Within DFT-PBEsol, MgPbO2 (P4/nmm) is found to have an a-axis length of 3.979 Å, a unit-cell parameter c of 9.104 Å, a density ρ of 6.072 g/cc, an average distance from each atom to its closest neighbor of 2.155 Å, a minimum distance from Mg to its nearest neighbors of 1.990 Å and a d_max from Mg to its first coordination shell of 1.990 Å. Within DFT-r2SCAN, BaSrHfZrO6 (F-43m) (+1% biaxial strain in the (001) plane) is found to have a density ρ of 6.722 g/cc, an average distance from each atom to its closest neighbor of 2.250 Å, a minimum distance from Sr to its nearest neighbors of 2.948 Å, a d_max from Sr to its first coordination shell of 2.969 Å and a strain perpendicular to the (001) plane of -0.473 %. NaLaHf2S6 (Amm2) was studied in DFT-r2SCAN, where its calculated energy gap equals 1.19 eV. TiSi (Cmmm) (uniaxial [100] strain of +2%) was studied in DFT-PBE (remark: without LO-TO splitting), where its ω_max(Γ) equals 350 cm^-1. CdSnO2 (P4mm) was studied in rev-vdW-DF2, where its directionally averaged hole effective mass (harmonic mean) equals 0.725 m_e. Within WC, TaVO5 (I4mm) is found to have a heat of formation of -2.50 eV/atom. Within optB88-vdW, Si4C3Ge (Cm) (uniaxial [001] strain of -1%) is found to have a D(E) averaged from about 0.2 eV below to about 0.2 eV above E_F of 0.106 states/eV per atom. Sn3PtS8 (R-3m) was studied in DFT-PBE, where its elastic-constant Debye temperature T_D equals 272.1 K. Within PBE+D3(BJ), CdI2-type HfSe2 is found to have an a-axis length of 3.716 Å, a unit-cell parameter c of 6.066 Å, a density ρ of 7.703 g/cc, an average distance from each atom to its closest neighbor of 2.669 Å and a shortest Hf–X distance (X any atom) of 2.669 Å. As measured, it has a = 3.75 Å (hexagonal) and a density of 7.46 g/cm³. CdHgCu4Si2Se8 (Pm) was studied in PET-OMat-S+D3(BJ) (machine-learned potential), where its lowest zone-centre optic mode frequency (negative when imaginary) equals 24.01 cm^-1. Within DFT (LDA), CsCl-type RuTi is found to have a D(E) averaged from about 0.2 eV below to about 0.2 eV above E_F of 0.262 states/eV per atom and a mean magnitude of the group velocity on the Fermi surface of 7.493 10⁵ m/s. RuFeTe4 (P2/m) was studied in DFT-r2SCAN, where its elastic-constant Debye temperature T_D equals 355.5 K. Within MACE-MPA-0 (machine-learned potential), Cd4Sb2O (I4/mmm) is found to have an average volume per atom of 23.0 Å^3/atom. Within PW91, GeTi3O8 (Pmmm) is found to have a calculated direct gap E_g,dir of 1.234 eV. Within DFT-PBEsol, NaBiHf2O6 (P4/mmm) is found to have a calculated energy gap of 1.93 eV. A two-dimensional structure of CuC2N2Se2 (lattice parameters set to CuC2N2S2 values) was studied in PW91, where its D(E) averaged from about 0.2 eV below to about 0.2 eV above E_F equals 0.431 states/eV per atom. SiPb (I-4m2) (lattice parameters set to SiSn values) was studied in DFT (LDA), where its D(E) averaged from about 0.2 eV below to about 0.2 eV above E_F equals 0.399 states/eV per atom and its mean magnitude of the group velocity on the Fermi surface equals 13.13 10⁵ m/s. Within PET-MAD-S 1.6 (machine-learned potential), Ba3CdF8 (Pm-3m) is found to have an average volume per atom of 18.0 Å^3/atom. Within DFT-PBE, WSeTe (P-3m1) (P-3m1 ordering, 10% unlike pairs) (remark: doubtful: it includes the strain energy of another functional's geometry) is found to have a ΔE relative to the P63mc configuration of 3.985 meV/atom. Te-I was studied in DFT (LDA) (remark: without LO-TO splitting), where its ω_max(Γ) equals 124 cm^-1. In the lab, it shows a highest zone-centre phonon of 141.2 cm⁻¹ (powder, Raman). Sr2ZrSnO6 (I4/m) was studied in rev-vdW-DF2, where its calculated direct gap E_g,dir equals 4.156 eV. A two-dimensional structure of HfS2 (ε_biax = +2.25% in plane) was studied in DFT-PBEsol (remark: without LO-TO splitting), where its ω_max(Γ) equals 311 cm^-1. L12 AgAu3 (+1% biaxial strain parallel to (001)) was studied in DFT-PBEsol, where its density ρ equals 17.13 g/cc, its average distance from each atom to its closest neighbor equals 2.871 Å, its minimum distance from Au to its nearest neighbors equals 2.871 Å, its d_max from Au to its first coordination shell equals 2.907 Å and its strain perpendicular to the (001) plane equals -1.480 %. WAlN2 (P3m1) (+1.2% biaxial strain parallel to (0001)) was studied in PW91, where its D(E) averaged from about 0.2 eV below to about 0.2 eV above E_F equals 0.691 states/eV per atom and its mean magnitude of the group velocity on the Fermi surface equals 2.357 10⁵ m/s.